{"compound": "NaFeO₂", "space_group": "P3₁21", "method": "PBE", "site magnetic moment (max.) [μB]": 3.16, "μ_0M_s [T]": 0.00, "energy by which FM order is favored over the best competing order [meV per magnetic atom]": -681, "experiment": "NaFeO2 (R-3m): saturation moment per atom = 1.25 μB (in a saturating field, pulsed-field magnetization to 25 T); NaFeO2 (β, Pna21): ordered moment = 4.2 μB (for Fe, 290 K)"}